{"formula": "MgCd₂HgO₄", "sg": "R3m", "xc": "CHGNet 0.3.0 (machine-learned potential)", "volume [Å³ per atom]": 16.3}
{"formula": "Ge₅Sn₇", "sg": "P3m1", "xc": "PET-OMAD-S (machine-learned potential)", "remark": "without LO-TO splitting", "top zone-centre optical mode [cm⁻¹]": 242}
{"formula": "rock-salt ZrC", "sg": "Fm-3m", "case": "+0.8% biaxial strain in the (110) plane", "xc": "PW91", "mean density of states in a window of roughly ±0.2 eV centred on EF [states/eV per atom]": 0.155, "average electron speed at the Fermi level [10⁵ m/s]": 5.517}
{"formula": "CoCuAl₂", "sg": "R3m", "case": "+2% biaxial strain in the (10-10) plane", "xc": "GGA-PBE", "magnetic moment [Bohr magnetons per atom]": 0.27}
{"formula": "Na₂SnMoO₆", "sg": "R-3", "xc": "PET-OMAD-S (machine-learned potential)", "volume [Å³ per atom]": 11.7}
{"formula": "niobium pentoxide (Nb₂O₅)", "sg": "Cmmm", "xc": "SevenNet-l3i5 (machine-learned potential)", "volume [Å³ per atom]": 14.4, "experiment": "Nb2O5 (C2/c): volume = 11.91 Å³/atom (diffraction)"}
{"formula": "strontium zirconium selenide (SrZrSe₃)", "sg": "P6₃/mmc", "xc": "GGA-PBEsol", "volume [Å³ per atom]": 26.3}
{"formula": "Na₂KTe₃", "sg": "P-62m", "xc": "SevenNet-l3i5 (machine-learned potential)", "K0 [GPa]": 20}
{"formula": "Sr₂NbPbO₆", "sg": "P4/mmm", "xc": "MACE-MPA-0 (machine-learned potential)", "lowest zone-center optical phonon frequency (negative if imaginary) [cm⁻¹]": -213.2}
{"formula": "Hf₃TiSSe₇", "case": "freestanding sheet", "xc": "GGA-PBEsol", "length of lattice vector a [Å]": 3.663, "lattice constant b [Å]": 12.63, "average nearest-neighbor distance [Å]": 2.580, "z_max − z_min of the atomic positions [Å]": 3.249, "minimum distance from Hf to its nearest neighbors [Å]": 2.516, "maximum first-shell bond length around hafnium [Å]": 2.674}
{"formula": "Cr₂PAs", "sg": "P-6m2", "xc": "r²SCAN", "mean density of states in a window of roughly ±0.2 eV centred on EF [states/eV per atom]": 0.528, "average electron speed at the Fermi level [10⁵ m/s]": 4.476, "spin polarization near EF [%]": 40.87, "largest single-site spin moment (m_max) [μB]": 2.851}
{"formula": "zinc blende gallium antimonide", "xc": "RPBE+D3", "volume [Å³ per atom]": 29.5}
{"formula": "HgZnS₂", "sg": "Cm", "case": "-0.8% biaxial strain in the (001) plane", "xc": "GGA-PBEsol", "CBM effective mass [m_e]": 0.06}
{"formula": "Si₂GeO₆", "sg": "C222", "case": "+2% uniaxial strain along [100], other dimensions held", "xc": "PBEsol+D3", "strain energy [meV/atom]": 3.019, "tension-positive uniaxial stress [GPa]": 3.349}
{"formula": "tin dioxide (SnO₂)", "sg": "P6₂22", "xc": "GGA-PBE", "density ρ [g/cm^3]": 3.583, "average nearest-neighbor distance [Å]": 1.951, "length of lattice vector a [Å]": 6.033, "c-axis length [Å]": 6.648, "avg. NN distance at the Sn site (4 neighbors) [Å]": 1.951, "experiment": "SnO2 (P42/mnm): density = 6.99 g/cm³"}
{"formula": "In2GaS3", "sg": "Immm", "xc": "GGA-PBE", "maximum first-shell bond length around sulfur [Å]": 2.861}
{"formula": "Zn₂SeTe", "sg": "Cm", "xc": "Stillinger-Weber (force field)", "volume [Å³ per atom]": 25.6}
{"formula": "Co₂PtNi", "sg": "Cmmm", "xc": "PW91", "mean density of states in a window of roughly ±0.2 eV centred on EF [states/eV per atom]": 1.066, "average electron speed at the Fermi level [10⁵ m/s]": 3.290, "spin polarization near EF [%]": -66.86, "largest single-site spin moment (m_max) [μB]": 1.731}
{"formula": "BeTiCTe", "sg": "I2₁2₁2₁", "xc": "GGA-PBEsol", "remark": "doubtful: it relaxed to a cell whose proportions differ from the given one's by over 8%", "E_f [eV atom⁻¹]": 0.07}
{"formula": "NbRu₂IrO₈", "sg": "Imm2", "case": "at 5 GPa", "xc": "GGA-PBEsol", "volume [Å³ per atom]": 10.6}
{"formula": "AgNiAl₃", "sg": "P3m1", "xc": "GGA-PBEsol", "volume [Å³ per atom]": 15.3}
{"formula": "GeSiS₄", "sg": "I-4", "case": "+3.6% uniaxial strain along [110]", "xc": "GGA-PBE", "volume [Å³ per atom]": 24.8}
{"formula": "Fe₃CoNi₈", "sg": "P2/m", "case": "+2.25% uniaxial strain along [001]", "xc": "GGA-PBE", "length of lattice vector a [Å]": 5.041, "lattice constant b [Å]": 3.482, "c-axis length [Å]": 8.084, "density ρ [g/cm^3]": 8.594, "average nearest-neighbor distance [Å]": 2.491, "minimum distance from Fe to its nearest neighbors [Å]": 2.487}
{"formula": "B2NSb", "sg": "P-6m2", "xc": "rev-vdW-DF2", "volume [Å³ per atom]": 15.7}